DFT results

With r2SCAN+rVV10, we obtain for In4AlPAs4 [I-4m2] a calculated widest gap near the Fermi level of 0.713 eV and a calculated gap between filled and empty levels of 0.713 eV.

Calculations on a neutral S vacancy (site 2 of 3) in Mg3Zn3S5Se [Cm] (36 atoms/cell) with vdW-DF-cx yield a calculated widest gap near the Fermi level of 2.249 eV and a calculated gap between filled and empty levels of 2.249 eV.

Calculations on Ca2ScBiO6 [P21/c] with HSE yield a calculated widest gap near the Fermi level of 3.720 eV and a calculated gap between filled and empty levels of 3.720 eV.

Calculations on Ba2AlNbO6 [P4/mmm] with HSE yield a calculated widest gap near the Fermi level of 1.622 eV and a calculated gap between filled and empty levels of 1.622 eV.

With DD-RSH-CAM, we obtain for a Cl-for-F substitution (site 2 of 6) in Ba2TiOF6 [Cc] (on 1 of 24 sublattice sites) a calculated widest gap near the Fermi level of 7.820 eV and a calculated gap between filled and empty levels of 7.820 eV.

With CAM-B3LYP, we obtain for N substituting for O in Cs2Li3GaO4 [Ibam] (1 in 16) a calculated widest gap near the Fermi level of 5.923 eV, a calculated gap between filled and empty levels of 5.923 eV, a net spin moment of the cell of 1 μB and a largest spin moment on one atom of 0.569 μB.

With r2SCAN+rVV10, we obtain for a Pb-for-Ta substitution in M'-yttrium tantalate [P2/c] (on 1 of 4 sublattice sites) a calculated widest gap near the Fermi level of 3.069 eV and a calculated gap between filled and empty levels of 0.031 eV. As measured, YTaO4 (P2/c) has an optical gap of 5.1 eV (at an unstated temperature, from absorption and luminescence, on a powder).

Calculations on an O-for-N substitution (site 2 of 4) in Sc5GaN6 [Pmmm] (on 1 of 24 sublattice sites) with GGA-PBEsol yield a calculated widest gap near the Fermi level of 0.260 eV and a calculated gap between filled and empty levels of 0.000 eV.

With DFT-LDA, we obtain for a neutral P-on-As antisite (site 1 of 3) in Ga8PAs7 [Fmm2] (32-atom cell) a calculated widest gap near the Fermi level of 0.470 eV and a calculated gap between filled and empty levels of 0.470 eV.

With TPSSh, we obtain for WN2 (tungsten dinitride) [Fd-3m] a calculated widest gap near the Fermi level of 1.245 eV and a calculated gap between filled and empty levels of 1.245 eV.

Calculations on a Ge-for-Cu substitution in 2H delafossite YCuO2 (on 1 of 8 sublattice sites) with GGA-PBEsol (remark: doubtful) yield a calculated widest gap near the Fermi level of 0.633 eV. Measurements on undoped YCuO2 (phase not stated) find an optical gap of 3.5 eV.

With r2SCANh, we obtain for BaAl2S2Se2 [Cccm] a calculated widest gap near the Fermi level of 4.343 eV and a calculated gap between filled and empty levels of 4.343 eV.

With HSE, we obtain for CdZn3Se4 [Amm2] a calculated widest gap near the Fermi level of 1.988 eV and a calculated gap between filled and empty levels of 1.988 eV. In experiments on CdZn3Se4 (alloy, F-43m), the band gap is 2.46 eV (film, 15 K, photoluminescence).

Calculations on Zn2NI [Pnma] with HSE yield a calculated widest gap near the Fermi level of 2.866 eV and a calculated gap between filled and empty levels of 2.866 eV.

Calculations on a Rh-for-Ag substitution in AgC4N3 (silver tricyanomethanide) [Ima2] (doped with 16.7% rhodium) with HSE yield a calculated widest gap near the Fermi level of 2.660 eV, a calculated gap between filled and empty levels of 2.660 eV, a net spin moment of the cell of 2 μB and a largest spin moment on one atom of 1.611 μB.

With DFT-LDA, we obtain for CuBiO2 [Immm] a calculated widest gap near the Fermi level of 0.682 eV and a calculated gap between filled and empty levels of 0.682 eV.